Simulation summary

Q: What does PET-OMAD-S (machine-learned potential) give for tetragonal Hg3Sn3Se5Te (P4mm) (remark: without LO-TO splitting)?
A: The highest optical phonon frequency at Γ is 149 1/cm.

Q: What does rVV10 give for triclinic C16H4Cl4N4 (P-1) (at p = 1.5 GPa)?
A: The volume per atom is 11.5 Å³ per atom.
When C16H4Cl4N4 (P-1) at ambient pressure is measured, the volume is 12.89 Å³/atom (296 K, diffraction).

Task: estimate the r2SCAN+rVV10 result for tetragonal Al5Cu3NiRh (P4mm).
Answer: electronic density of states near the Fermi level (within about 0.2 eV) 0.296 states/eV per atom

Q: What does WC give for CrPtPdNi (P2/m) (remark: not the ground state)?
A: The electronic density of states near the Fermi level (within about 0.2 eV) is 1.373 states/eV per atom, the average v_F is 2.670 10⁵ m/s, the spin polarization ratio near the Fermi energy is 39.86 % and the maximum local spin moment is 2.846 μ_B.

Q: What does GGA-PBEsol give for Ti6SiC2 (P-6)?
A: The electronic density of states near the Fermi level (within about 0.2 eV) is 0.527 states/eV per atom.

Task: estimate the WC result for tetragonal potassium niobate (P4mm) (remark: doubtful: the cells may differ in a second way, such as a distortion that only some of them made, so their differences needn't come from the stated change).
Answer: CBM effective mass 0.40 mₑ

Task: estimate the GGA-PBEsol result for orthorhombic Ti4C3O (Cmmm).
Answer: heat of formation -1.43 eV/atom

Q: What does HSE give for tetragonal HoAs2O4I (P4/mmm)?
A: The magnetic moment is 0.50 μB per atom.